1. ZnHg2Te3 in Imm2, no. 44: LDA GH 17.97 GPa, VRH-averaged elastic modulus E 48.10 GPa, Poisson's ratio (Voigt–Reuss–Hill average) 0.338, longitudinal wave velocity of the polycrystalline aggregate 3.115 km s⁻¹, polycrystalline transverse sound velocity 1.540 km s⁻¹, Debye temperature derived from elastic moduli 163.8 K
2. RuB2 in Fddd, no. 70: PBE GH 182.8 GPa, VRH-averaged elastic modulus E 455.3 GPa, Poisson's ratio (Voigt–Reuss–Hill average) 0.245, longitudinal wave velocity of the polycrystalline aggregate 8.458 km s⁻¹, polycrystalline transverse sound velocity 4.914 km s⁻¹, Debye temperature derived from elastic moduli 781.2 K [expt.: RuB2 (Pmmn): Young's modulus 366 GPa (polycrystal, nanoindentation); RuB2 (orthorhombic layered, puckered boron honeycomb, Pmmn): Debye temperature 720 K (calorimetric, low-temperature heat capacity)]